According to r²SCAN, ThRu3 (space group Cmcm) has a ΔEf of -0.1 eV per atom. According to r²SCAN, Ir2B (space group P6_3/mmc) has a ΔEf of -0.2 eV per atom. At the r²SCAN+rVV10 level, Li2Hf3Te7 (space group R3) shows a ΔEf of -1.0 eV per atom. At the r²SCAN level, Pb5O6 (space group R3c) shows a ΔEf of -1.0 eV per atom. According to r²SCAN, Fe5Co3 (space group Im-3m) has a ΔEf of -0.2 eV per atom. At the r²SCAN+rVV10 level, Th4O7 (space group Fd-3m) shows a ΔEf of -4.0 eV per atom. At the r²SCAN level, Re14Os2Al16Si16H (space group P1) (no spin) shows a ΔEf of -0.4 eV per atom. According to r²SCAN, hexagonal La2O2S (space group P-3m1) has a ΔEf of -3.5 eV per atom. Measurements on it find a formation enthalpy of -1724 kJ/mol (powder, average of compiled experimental values). At the r²SCAN level, Y3NiAl3TiO12 (space group Ia-3) shows a ΔEf of -3.3 eV per atom. At the r²SCAN level, Ta4MnSi3 (space group I4/mcm) shows a ΔEf of -0.6 eV per atom. At the r²SCAN level, ScTi3S6 (space group P-1) shows a ΔEf of -1.8 eV per atom. At the r²SCAN level, Cs2K (space group I4/mcm) shows a ΔEf of 0.0 eV per atom. At the r²SCAN+rVV10 level, Al3SbI6 (space group Cm) shows a ΔEf of -0.6 eV per atom. At the r²SCAN level, Ca2Y4NiGaGe4 (space group P21/m) shows a ΔEf of -0.8 eV per atom. According to GGA-PBEsol, Zr4BN (space group Imma) has a ΔEf of -0.9 eV per atom. At the GGA-PBEsol level, Hf2In4Sn (space group P4/mbm) shows a ΔEf of -0.2 eV per atom. According to r²SCAN, 2H-MoSe2 (space group P6_3/mmc) has a ΔEf of -0.7 eV per atom. Experimentally, it has a formation enthalpy of -234.4 kJ/mol (298 K, fluorine combustion calorimetry). At the r²SCAN+rVV10 level, Li2PbTeO6 (space group R-3) shows a ΔEf of -1.5 eV per atom. At the r²SCAN+D4 level, AlTa9Se19 (space group Cm) shows a ΔEf of -0.8 eV per atom. According to r²SCANh, Ba6SrAgSn8O24 (space group Amm2) has a ΔEf of -2.3 eV per atom. At the r²SCAN level, KC3ON4H (space group C2/c) shows a ΔEf of -0.5 eV per atom. At the r²SCAN level, Ti4Ta3Hg2B12 (space group P-3m1) shows a ΔEf of -0.8 eV per atom. According to r²SCAN+rVV10, LiIn3As2Te2 (space group P-4m2) has a ΔEf of -0.5 eV per atom. According to r²SCAN+rVV10, Be4Te3Se (space group I-42m) has a ΔEf of -0.6 eV per atom.